DFT results

Compound	Symmetry	System	Theory	Theoretical band gap [eV]	lab value
ordered Ba0.5Sr0.5FeCoP2	C222, No. 21	superlattice, 2/2 stacking	hybrid DFT (HSE06)	0.0	-
Sr2AgPdAu8	P-6m2, No. 187	superlattice, 1/1 stacking	DFT-LDA	0.0	-
Sr4NiCo3	Pmm2, No. 25	-	DFT (r2SCAN)	0.0	-
TiFeIrGa	F-43m	-	hybrid DFT (HSE06)	1.4	-
Cr5Sn	Cmmm, No. 65	-	hybrid DFT (HSE06)	0.0	-
Sr2Au	Fm-3m, No. 225	-	hybrid DFT (HSE06)	0.0	-
ordered ZrIr2Sn0.5Si0.5	Amm2, No. 38	superlattice, 1/1 stacking	MS2	0.0	-
rock-salt KBr	-	-	HSE06@PBE	5.6	band gap 7.4 eV
ordered Si0.5Ge0.5SSe	C2/m, No. 12	superlattice, 2/2 stacking	M06-SX	2.8	-
AlSe	Fm-3m, No. 225	-	rSCAN	0.0	-
PbSnSe2	-	free-standing 2D crystal, 2L, θ = 180°, Pb atop Sn	rVV10	0.0	-
BaS3	Aea2, No. 41	-	WC	1.0	BaS3 (P-421m): band gap 2.51 eV (nanostructure, diffuse reflectance)
ordered Ta0.5Nb0.5B2	P6/mmm, No. 191	superlattice, 1/1 stacking	WC+SOC	0.0	-
Cu3FeS4	P-43m, No. 215	-	HISS	0.0	-
YSiGe	P6/mmm, No. 191	superlattice, 2/2 stacking	mBEEF	0.0	-
Ni2TeSe3S3	P-31m	2 + 2 superlattice	DFT (r2SCAN)	0.0	-